PET-OMat-S+D3(BJ) (machine-learned potential) predicts that Lu<sub>2</sub>In<sub>3</sub>N<sub>5</sub> (Immm) has a cell volume per atom of 13 Å^3/atom.

PBEsol predicts that SrEuSi<sub>3</sub>Ge (Imm2) has a cell volume per atom of 22 Å^3/atom.

LDA gives CdHg<sub>3</sub>Zn<sub>4</sub>Se<sub>8</sub> (R3m) a cell volume per atom of 24 Å^3/atom.

PBE+D3(BJ) gives Sn<sub>3</sub>Se<sub>2</sub>S<sub>4</sub> (P-1) a cell volume per atom of 24 Å^3/atom.

PBEsol gives thiospinel Co<sub>2</sub>CuS<sub>4</sub> a cell volume per atom of 15 Å^3/atom. Measurements on Co2CuS4 (Fd-3m) find a volume of 15.14 Å³/atom (diffraction).

PET-MAD-S 1.6 (machine-learned potential) gives Li<sub>2</sub>Mg<sub>4</sub>CoAu (R-3m) a cell volume per atom of 16 Å^3/atom.

r2SCAN gives Sc<sub>3</sub>RuC<sub>4</sub> (Immm) a cell volume per atom of 12 Å^3/atom. In the lab, Sc3RuC4 (Immm) shows a volume of 11.51 Å³/atom (293 K, diffraction).

EAM (force field) gives NiCu<sub>5</sub> (C2/m) a cell volume per atom of 12 Å^3/atom.